{"compound": "As1 In1 Se1 Zn1", "space_group": "P-4m2", "method": "r²SCAN+rVV10", "bulk modulus [GPa]": 61}
{"compound": "MoNiSi", "space_group": "Pnma", "method": "r2SCAN", "bulk modulus [GPa]": 248}
{"compound": "Y2PdSn", "space_group": "Fm-3m", "method": "r²SCAN+rVV10", "bulk modulus [GPa]": 84}
{"compound": "Cl4 Gd1 Na1", "space_group": "P-1", "method": "r²SCAN+rVV10", "bulk modulus [GPa]": 25}
{"compound": "antiperovskite Ti3InC", "space_group": "Pm-3m", "method": "r2SCAN", "bulk modulus [GPa]": 157}
{"compound": "B2 Be1 Mg2 Rh5", "space_group": "P4/mbm", "method": "r2SCAN", "bulk modulus [GPa]": 200}
{"compound": "C1 Hf2 Sb1", "space_group": "P6_3/mmc", "method": "r2SCAN", "bulk modulus [GPa]": 153}
{"compound": "Al1 Co2 Hf1", "space_group": "Fm-3m", "method": "r2SCAN", "bulk modulus [GPa]": 162}
{"compound": "Al1 In1 Li2 Se4", "space_group": "I-4", "method": "r2SCAN", "bulk modulus [GPa]": 37}
{"compound": "orthorhombic GdFeO3", "method": "r2SCAN", "bulk modulus [GPa]": 190, "measured": "bulk modulus = 182.9 GPa (orthorhombic perovskite, single crystal, high-pressure single-crystal X-ray diffraction)"}
{"compound": "H1 O1 Rb1", "space_group": "P2_1/m", "method": "r2SCAN", "bulk modulus [GPa]": 21}
{"compound": "VAs2", "space_group": "C2/m", "method": "r2SCAN", "bulk modulus [GPa]": 130}
{"compound": "Fe1 Ga5 Rh4", "space_group": "P4/mmm", "method": "r2SCAN", "bulk modulus [GPa]": 181}
{"compound": "Cu", "system": "no spin", "method": "r2SCAN", "bulk modulus [GPa]": 164, "measured": "Cu (Fm-3m): bulk modulus = 137.1 GPa (300 K, ultrasonic pulse-echo)"}
{"compound": "Ir2 P1 Y1", "space_group": "I4_1/amd", "method": "r2SCAN", "bulk modulus [GPa]": 199}
{"compound": "Rh3 Y1", "space_group": "P6_3/mmc", "method": "r2SCAN", "bulk modulus [GPa]": 181}
{"compound": "As1 Si1 Te3", "space_group": "R-3", "method": "r²SCAN+rVV10", "bulk modulus [GPa]": 28}
{"compound": "HfZrSb", "space_group": "Pnma", "method": "r2SCAN", "bulk modulus [GPa]": 121}
{"compound": "O32 V1 Zr15", "space_group": "P1", "method": "r²SCAN+U", "bulk modulus [GPa]": 202}
{"compound": "BaSr3Y2Os2O12", "space_group": "Pn-3", "method": "r2SCAN", "bulk modulus [GPa]": 153}
{"compound": "Co4 Ge6 Mn1", "space_group": "I-42m", "method": "r2SCAN", "bulk modulus [GPa]": 146}
{"compound": "Ag2MgSiTe4", "space_group": "I-42m", "method": "r²SCAN+rVV10", "bulk modulus [GPa]": 46}
{"compound": "Lu2Cu(SO4)2(TeO3)2", "space_group": "P-1", "method": "r²SCAN+rVV10", "bulk modulus [GPa]": 53}
{"compound": "Th2Zn17-type Sm2Fe15Al2", "method": "r2SCAN", "bulk modulus [GPa]": 122}